First-principles data

- InAlP2 [P3m1]: GW (G0W0@PBE) calculated band gap 2.01 eV [lab value: Al0.5In0.5P (alloy, F-43m): smallest direct gap = 2.69 eV (film, 5 K)]
- NbMo2Pt2Al6 [Cm]: HSE06 hybrid DFT calculated band gap 0.00 eV
- Mn3CoNi4 [I4/mmm]: r2SCAN meta-GGA calculated band gap 0.00 eV
- bismuth(III) telluride [R-3m], at a pressure of 3 GPa: PBEsol+D3(BJ) calculated band gap 0.00 eV [lab value: Bi2Te3 (R-3m) at ambient pressure: band gap = 0.15 eV (0 K)]
- In4AlAs5 [Cm]: HSE06 hybrid DFT calculated band gap 0.84 eV
- TiMnCo4Sn2 [P4/nmm]: DFT (PBEsol) calculated band gap 0.00 eV
- C2H8IN [C2/m], at a pressure of 4.5 GPa: HSE06+D3(BJ) calculated band gap 5.77 eV
- SnSbF5 [P1]: vdW-DF-C09 calculated band gap 3.75 eV
- NpSbTe [P4/nmm]: HSE06 hybrid DFT calculated band gap 0.00 eV
- ordered Ga0.625Al0.375As [Cm], at a pressure of 8 GPa: DFT (PBEsol) calculated band gap 1.06 eV
- CuNbO3 [P2_1/c], under biaxial strain of -0.8% in the (100) plane: DFT (PBEsol) calculated band gap 0.73 eV [lab value: unstrained CuNbO3 (monoclinic, C2/m): band gap = 2.0 eV]
- MgY2 [I4/mmm]: HSE06 hybrid DFT calculated band gap 0.00 eV
- Sr2UCu2S5 [C2/m], +3% uniaxial strain along [001], other dimensions held: HISS calculated band gap 1.78 eV
- NaLiMnS2 [Cm]: GW (G0W0@HSE06) calculated band gap 4.33 eV
- W2SSe2Te [P3m1], under biaxial strain of +0.8% in the (0001) plane: rev-vdW-DF2 calculated band gap 0.43 eV
- Ni2CuAl4 [R-3m]: DFT-LDA calculated band gap 0.00 eV
- BaMnSb [P4/nmm]: HSE06 hybrid DFT (remark: not the ground state) calculated band gap 0.00 eV
- Na2BrI [R-3m]: evGW0@r²SCAN calculated band gap 6.10 eV
- Ca3WO6 [P21/c], -1.2% uniaxial strain along [100]: MS2 calculated band gap 3.31 eV [lab value: unstrained Ca3WO6 (P21/c): band gap = 3.6 eV (powder, diffuse reflectance)]
- ZrCoSi3 [Cmmm]: HSE06 hybrid DFT calculated band gap 0.00 eV
- K2CdSnBr6 [R3]: HSE06 hybrid DFT calculated band gap 2.52 eV
- Cr5B3 [I4/mcm], under biaxial strain of +1.5% in the (001) plane: SCAN+rVV10 calculated band gap 0.00 eV [lab value: unstrained Cr5B3 (I4/mcm): band gap = 0 eV (metallic, no gap)]
- Na2Ba2UO2S4 [P-1], +4.5% biaxial strain in the (001) plane, other dimensions held: rSCAN calculated band gap 1.42 eV
- Sc2PdSb3 [P-4m2], under biaxial strain of +0.75% in the (001) plane: HSEsol calculated band gap 0.00 eV
- InGaSTe [P3m1]: HSE06+D3(BJ) calculated band gap 0.26 eV
- CaCu2O3 [Pmmn], under biaxial strain of +0.5% in the (001) plane: HSE06 hybrid DFT calculated band gap 0.00 eV
- Bi2O2Te [I4/mmm], +2.4% biaxial strain in the (100) plane: HSE06 hybrid DFT calculated band gap 0.00 eV
- CdCoF5 [Immm], ferromagnetic (001) sheets with alternating magnetization: HSE06 hybrid DFT calculated band gap 3.37 eV
- MgNi2Te3 [P6_322], +1.6% equibiaxial strain in (0001), other strain components zero: HSE06 hybrid DFT calculated band gap 0.00 eV
- C4H6Se [C2/c]: HSE06+D3(BJ) calculated band gap 2.65 eV
- Pb4Zr3O10 [I4/mmm]: HSE06 hybrid DFT calculated band gap 3.14 eV
- Cd5MgSe4Te2 [P3m1]: PBE0 calculated band gap 1.71 eV